* Pb7Bi2VO12 in No. 5: PBE+U E_form -1.53 eV atom⁻¹
* KLaSn2O6 in No. 123: RPBE (remark: doubtful: it includes the strain energy of another functional's geometry) E_form -1.90 eV atom⁻¹
* Ge2HfZrO6 in No. 99: DFT (PBE) (remark: doubtful: it includes the strain energy of another functional's geometry) E_form -2.40 eV atom⁻¹
* Al8As7Sb in Pm: DFT (PBEsol) E_form -0.38 eV atom⁻¹
* LiC12 in P6/mmm: DFT (r2SCAN) (remark: doubtful: it includes the strain energy of another functional's geometry) E_form -0.12 eV atom⁻¹
* FeRu in Pm-3m: r2SCAN+rVV10 (remark: doubtful) E_form 0.09 eV atom⁻¹
* Ba2LaTaO6 in No. 148: SCAN (remark: doubtful: it includes the strain energy of another functional's geometry) E_form -3.42 eV atom⁻¹
* GaAl3B2N6 in No. 156: DFT (LDA) E_form -1.15 eV atom⁻¹
* magnesium tin nitride (MgSnN2) in No. 156: BLYP E_form -0.25 eV atom⁻¹
* Pt2Ni2GeSi in No. 187: DFT (PBE) E_form -0.35 eV atom⁻¹
* GeTi2C2Sn in P3m1: DFT (PBE) E_form 0.20 eV atom⁻¹
* Ge4HfSnO8 in No. 10: DFT (PBEsol) E_form -1.78 eV atom⁻¹
* BiBa2NbO6 in No. 123: DFT (PBEsol) E_form -2.41 eV atom⁻¹
* PtSnNb2Se8 in No. 156: PET-OMat-S (machine-learned potential) (remark: doubtful: it includes the strain energy of another functional's geometry) E_form -0.54 eV atom⁻¹
* TaNbCN in No. 160: DFT (PBEsol) E_form -0.95 eV atom⁻¹
* SnReSe4 in No. 164: rev-vdW-DF2 E_form -0.10 eV atom⁻¹
* TlBi2 in No. 191: PET-OMAD-S (machine-learned potential) E_form -0.04 eV atom⁻¹
* InGaNAs in No. 160: SCAN (remark: doubtful: it includes the strain energy of another functional's geometry) E_form -0.15 eV atom⁻¹
* FeSnF4 in No. 65: revPBE E_form -2.07 eV atom⁻¹
* Ga3Al5N8 in No. 156, P3m1 atomic arrangement with 38% mixed pairs: SevenNet-0 (machine-learned potential) E_form -1.11 eV atom⁻¹
* FeCo6 in No. 63: DFT (LDA) (remark: doubtful: it includes the strain energy of another functional's geometry) E_form 0.23 eV atom⁻¹
* Ti4Nb2CN5 in No. 164: DFT (PBEsol) E_form -1.52 eV atom⁻¹
* Y3AlO6 in No. 148: DFT (r2SCAN) E_form -3.62 eV atom⁻¹
* NiPt in No. 221: PET-OMat-S (machine-learned potential) E_form -0.02 eV atom⁻¹ [measured: NiPt (P4/mmm): formation enthalpy = -19 kJ/mol (298 K, calorimetry)]
* HfTaTi2Si4 in No. 25: DFT (PBEsol) (remark: doubtful: it includes the strain energy of another functional's geometry) E_form -0.50 eV atom⁻¹
* SrYbMg4Sb4 in P2/m: PET-OMat-S (machine-learned potential) E_form -0.61 eV atom⁻¹
* Sn4PbSTe4 in No. 160: SevenNet-0 (machine-learned potential) E_form -0.36 eV atom⁻¹
* T′-La2PdO4 in I4/mmm: MACE-MPA-0 (machine-learned potential) E_form -2.74 eV atom⁻¹
* HfMoN2 in No. 156: DFT (LDA) (remark: doubtful: it includes the strain energy of another functional's geometry) E_form -1.26 eV atom⁻¹
* Co2NiSi6 in No. 164: PW91 (remark: doubtful: it includes the strain energy of another functional's geometry) E_form -0.42 eV atom⁻¹
* Mg2HgZnO4 in No. 123: DFT (r2SCAN) E_form -1.74 eV atom⁻¹
* SnGeSe2, two-dimensional crystal: MACE-MPA-0 (machine-learned potential) (remark: doubtful: it includes the strain energy of another functional's geometry) E_form -0.31 eV atom⁻¹